First-principles data

| crystal | space group | case | functional | remark | result | measured |
|---|---|---|---|---|---|---|
| CdGa4As4Se | R3m | - | r2SCAN+rVV10 | - | largest principal value of the r2SCAN BTE lattice thermal conductivity tensor at room temperature 13.97 W/m·K | - |
| Fe5(PO4)4 | P-1 | - | r²SCAN | - | computed Eg 0.34 eV | - |
| B2 cesium auride | - | (110) face | r²SCAN | - | VBM depth below vacuum 3.84 eV | CsAu (Pm-3m): ionisation energy = 4 eV (photoemission threshold) |
| La4Cu3O4S4 | I-42m | - | r²SCAN | - | r2SCAN square-wire resistivity ρ (w = 8 nm, T = 300 K, any SOC correction included) 105.8 micro-ohm cm; Drude momentum relaxation time of electrons at room temperature in r2SCAN, with any spin-orbit coupling correction included 18.6 fs; phonon contribution to the resistivity at 77 K from Ziman's formula with the r2SCAN functional and any spin-orbit coupling (SOC) correction 16.34 micro-ohm cm; Drude plasma frequency from r2SCAN, SOC-corrected where applicable 1.59 eV; phonon-limited temperature coefficient of resistivity α (300 K) 0.367 % per K; resistivity anisotropy ρ_max/ρ_min (r2SCAN, with any spin-orbit correction) 4.64 | - |
| HgZn3Te4 | I-42m | - | r2SCAN+rVV10 | without LO-TO splitting | highest-frequency Γ mode without LO–TO splitting 191 1/cm | - |
| chalcopyrite MgSiP2 | I-42d | - | at 0 K, r2SCAN | - | maximum rij^S 2.72 pm/V; maximum clamped electro-optic figure of merit n³r/ε (ε along the field) 5.78 pm/V; maximum n³r (clamped) 58.3 pm/V | - |
| Cu2NiSiO5 | C2/m | - | r2SCAN+U | - | G 50 GPa; Young's modulus E 132 GPa | - |
| MgGa2SnN4 | Pc | temperature: 300 | r2SCAN+rVV10 | - | largest principal value of the r2SCAN BTE lattice thermal conductivity tensor at room temperature 63.74 W/m·K; κL (avg., isotopically pure, 300 K, r2SCAN-BTE) 66.35 W/m·K; 4-phonon to total scattering rate ratio for heat-carrying modes (phonon BTE, r2SCAN, 300 K) 2.7 %; Λ50 at room temperature (phonon BTE, r2SCAN) 429.3 nm; aa component of the lattice thermal conductivity tensor at room temperature (BTE with r2SCAN force constants) 61.90 W/m·K; component of the lattice thermal conductivity tensor along b at room temperature (DFT-r2SCAN, BTE) 56.17 W/m·K | - |
| CaB2C6 | Amm2 | - | r2SCAN+rVV10 | - | formation enthalpy -0.19 eV per atom | - |
| MgAl2SnN4 | I-42m | - | r²SCAN | - | bulk elastic modulus 171 GPa | - |
| SrP6N12H4 | Cmce | - | r2SCAN+rVV10 | - | mean atomic volume 10.6 Å^3/atom | - |
| InAl3Te4 | P63mc | - | HSE06, on the structure from HSEsol | - | high-frequency dielectric constant (HSE06) 7.15 | - |
| AgMg2InS4 | Cm | - | r²SCAN | - | density 3.52 g/cm³; ΔE vs. competing phases 37 meV atom⁻¹; cohesive energy 3.65 eV per atom | - |
| NbMo5 | Cmmm | - | r2SCAN+rVV10 | - | net magnetic moment μ 0.00 μB per atom | - |
| zinc-blende magnesium telluride | - | - | a thermal average over PBEsol's bands (fitted to HSE06's, with spin-orbit coupling) | - | hole transport effective mass m*σ from HSE06 bands 0.941 m₀ | - |
| Cd2SnSiAs4 | I-4 | - | an optimally tuned hybrid (PBE-based) | - | tuned short-range exact-exchange mixing parameter 24.0 %; second central moment of the Wannier function used in the tuning procedure 4.00 Å² | - |
| ZrRh2Au | P4/mmm | - | GGA-PBEsol | - | formation enthalpy -0.70 eV per atom | - |
| RbZn4P3 | P4/mmm | - | r2SCAN+rVV10 | - | aa component of the lattice thermal conductivity tensor at room temperature (BTE with r2SCAN force constants) 3.09 W/m·K; component of the lattice thermal conductivity tensor along b at room temperature (DFT-r2SCAN, BTE) 3.09 W/m·K; κL along c at room temperature (r2SCAN-BTE) 1.11 W/m·K; Λ50 at room temperature (phonon BTE, r2SCAN) 18.7 nm; κL (avg., isotopically pure, 300 K, r2SCAN-BTE) 2.46 W/m·K; 4-phonon to total scattering rate ratio for heat-carrying modes (phonon BTE, r2SCAN, 300 K) 15.1 % | - |
| antifluorite lithia | - | - | HSE | - | computed Eg 6.66 eV | band gap = 8.0 eV (single crystal) |
| L12 YPt3 | Pm-3m | - | r²SCAN | - | formation enthalpy -1.07 eV per atom | formation enthalpy = -347.6 kJ/mol, or -0.9007 eV/atom (direct synthesis calorimetry) |
| LiSc3Ru2 | P-3m1 | (10-12) face | r²SCAN | - | WF 3.75 eV | - |
| Ba3ZnGa | Cmcm | - | G0W0@r2SCAN | - | G0W0 electron lifetime at 2 eV 3.5 fs; inelastic mean free path of electrons at 2 eV from one-shot GW 0.8 nm; inelastic mean free path of electrons at 5 eV from one-shot GW 0.4 nm; quasihole lifetime at 2 eV from one-shot GW 1.3 fs; hole λ_inel (2 eV, G₀W₀) 0.4 nm | - |
| CaCrP2O7 | P-1 | - | r2SCAN+U | - | bulk elastic modulus 67 GPa | - |
| La4Ge2Cl3 | P-3m1 | - | rev-vdW-DF2 | - | mean atomic volume 29.3 Å^3/atom | - |
| L12 Fe3Ga | - | - | r²SCAN | - | net magnetic moment μ 1.82 μB per atom | - |
| Al3BN4 | Cm | - | G0W0@r2SCAN | - | computed spin-orbit-corrected G0W0 minimum direct gap 5.98 eV; computed minimum direct gap minus fundamental gap from G0W0 with spin-orbit coupling 0.00 eV | - |
| Hf3ZnO | Cmcm | - | phonons alone in r2SCAN, at 300 K | - | electron mean free path λ at room temperature (r2SCAN) 3.5 nm | - |
| Ti3VN4 | Pm-3m | (100) face | r²SCAN | - | surface energy per unit area 1.51 J/m^2 | - |
| NaCu3Al9 | C2/m | - | r²SCAN | - | formation enthalpy -0.10 eV per atom | - |
| Ti4Ir3 | P-1 | (2-21) face | r²SCAN | - | WF 4.34 eV | - |
| YbF2 | Fm-3m | temperature: 300 | HSE | - | HSE06 BTE lattice thermal conductivity κL in the best-conducting direction at room temperature 4.35 W/m·K; Tr(κL)/3 of the isotope-pure crystal at room temperature from the phonon Boltzmann equation with HSE06 4.36 W/m·K; 4ph share of the total scattering rate of heat-carrying phonons at room temperature (HSE06 phonon BTE) 8.8 %; HSE06 BTE mean free path Λ50 at 50% thermal conductivity accumulation at room temperature 9.5 nm; κph(300 K) along a from HSE06 Boltzmann transport calculations 4.35 W/m·K; HSE06 phonon thermal conductivity in the b direction at room temperature from Boltzmann transport theory 4.35 W/m·K | - |
| manganese(II) tungstate (MnWO4) | P2/c | temperature: 300 | Boltzmann equation in the hybrid HSE06 | - | mean frequency-normalised phonon linewidth at room temperature from HSE06 Boltzmann transport 2.22 %; off-diagonal fraction κOD/κL at room temperature from phonon Boltzmann transport at the HSE06 level 7.08 % | - |